RPBE+U run on MnSeO4 (Cmcm, orthorhombic), spins alternating (001) planes finished: volume per atom = 14.6 Å^3/atom [measured: MnSeO4 (Pnma): volume 13.39 Å³/atom (diffraction)]
PET-OMat-S (machine-learned potential) run on Cd3SSeTe (P3m1, trigonal) finished: G_Hill = 14.51 GPa, E_VRH = 39.08 GPa, C11 = 65.59 GPa, C12 = 31.27 GPa, C13 = 28.57 GPa, C33 = 73.65 GPa
AM05 run on ordered NiIn1.25Ga0.75 (P-43m, cubic), on the lattice of Pt4In5Ga3 (remark: doubtful) finished: electronic density of states near the Fermi level (within about 0.4 eV) = 0.492 states/eV per atom
DFT-PBEsol run on anatase TiO2 (I41/amd), +1% biaxial strain in the (110) plane, other dimensions held finished: average nearest-neighbor distance = 1.942 angstrom, minimum distance from O to its nearest neighbors = 1.942 angstrom, d_max from O to its first coordination shell = 1.993 angstrom
DFT-PBEsol run on ordered Ga0.5Al0.5As (P-4m2, tetragonal), -1.5% biaxial strain in the (001) plane finished: ε_⊥ (normal to the (001) plane) = 1.435 %
HSE06@PBE run on Cd4SbB3O10 (Cm, monoclinic) finished: calculated E_g^dir = 3.965 eV
DFT-r2SCAN run on VCr2O6 (P42/mnm) finished: calculated bandgap energy = 0.00 eV
DFT (LDA) run on WVAs2Cl2 (P-6m2, hexagonal) finished: electronic density of states near the Fermi level (within about 0.2 eV) = 0.617 states/eV per atom
DFT-PBE run on tantalum molybdenum sulfide (Ta4MoS10), ultrathin sheet, +0.8% biaxial strain in its plane finished: WF = 5.90 eV
DFT-r2SCAN run on ordered Ta0.5Nb0.5P (Imm2, orthorhombic), +1.5% biaxial strain in the (001) plane finished: strain energy per atom = 8.718 meV atom⁻¹, direction-averaged in-plane stress σ_ip (positive for tension) = 5.751 GPa
DFT (LDA) run on rutile-type SiO2 finished: C33 = 741.9 GPa, C44 = 251.9 GPa, Poisson's ratio from the Hill-averaged bulk and shear moduli = 0.215, longitudinal sound velocity v_l (polycrystalline) = 11.86 km s⁻¹, S-wave velocity of the polycrystalline material = 7.144 km s⁻¹, Debye temperature from elastic constants = 1190 K [measured: C33 776 GPa (stishovite (rutile structure), 298 K), C44 258 GPa (single crystal, Brillouin scattering), Poisson's ratio 0.217 (single crystal, Hill average of measured single-crystal constants), longitudinal speed of sound 11.92 km/s (stishovite, 300 K), transverse speed of sound 7.405 km/s (stishovite, single crystal, 298 K, Hill average from single-crystal constants, Brillouin scattering), Debye temperature 1152 K (stishovite, 298 K)]
rev-vdW-DF2 run on CrSe2 (Pa-3) finished: calculated bandgap energy = 0.00 eV [measured: CrSe2 (1H (trigonal prismatic) monolayer, P63/mmc): band gap 0.75 eV (monolayer, film, nanostructure, scanning tunneling spectroscopy)]